Computed values

[DFT-PBE] MnNi3 (P4/mmm), +0.8% uniaxial strain along [001]: volume = 11.2 Å³/atom; vs measured: unstrained MnNi3 (Pm-3m): volume 11.60 Å³/atom (diffraction)
[DFT (LDA)] Ge1 Si3 Sn3 (Cm): volume = 25.0 Å³/atom
[DFT (LDA)] InGa2YN4 (P-42m): volume = 13.5 Å³/atom
[DFT (LDA)] Mg1 S2 Sn1 (P4mm), under an applied pressure of 2 GPa: volume = 21.3 Å³/atom